Calculated properties

When rock-salt InP [Fm-3m] (-0.5% biaxial strain in the (110) plane) is calculated with HSE06, the mean atomic volume is 20.5 A^3/atom. In experiments on unstrained InP (F-43m), the volume is 25.27 Å³/atom (diffraction). When YPt₂Ge₂ [No. 139] is calculated with PET-OMAD-S (machine-learned potential), the mean atomic volume is 18.2 A^3/atom. We ran PBEsol on ordered In₀.₄Ga₀.₂Al₀.₄Sb [No. 44] and found that its mean atomic volume is 31.1 A^3/atom. When ordered AgGaS₁.₅Te₀.₅ [No. 5] ((001) in-plane biaxial strain of +1.5%) is calculated with r2SCAN, the mean atomic volume is 23.9 A^3/atom. When MgSnGe2O4 [I4mm] is calculated with r²SCAN+rVV10, the mean atomic volume is 15.0 A^3/atom. When C15 TaV2 [Fd-3m] is calculated with PET-MAD-S 1.6 (machine-learned potential), the mean atomic volume is 14.9 A^3/atom. Experiment gives TaV2 (Fd-3m) a volume of 15.29 Å³/atom (diffraction). We ran optB86b-vdW on Zr₄CN [No. 65] ((010) in-plane biaxial strain of -1%) and found that its mean atomic volume is 16.2 A^3/atom. When NiFe5 [P2/m] is calculated with r2SCAN, the mean atomic volume is 11.8 A^3/atom.